Q: What does AM05 give for tetragonal potassium yttrium cobalt oxide KYCo2O6 (P4/mmm, tetragonal)?
A: The net magnetic moment μ is 0.39 Bohr magnetons per atom.

Task: estimate the GGA-PBE result for chromite (FeCr2O4) ((001)-plane biaxial strain: +2%).
Answer: net magnetic moment μ 0.29 Bohr magnetons per atom
Experiment gives unstrained FeCr2O4 (Fd-3m) a saturation moment per atom of 0.1143 μB (powder).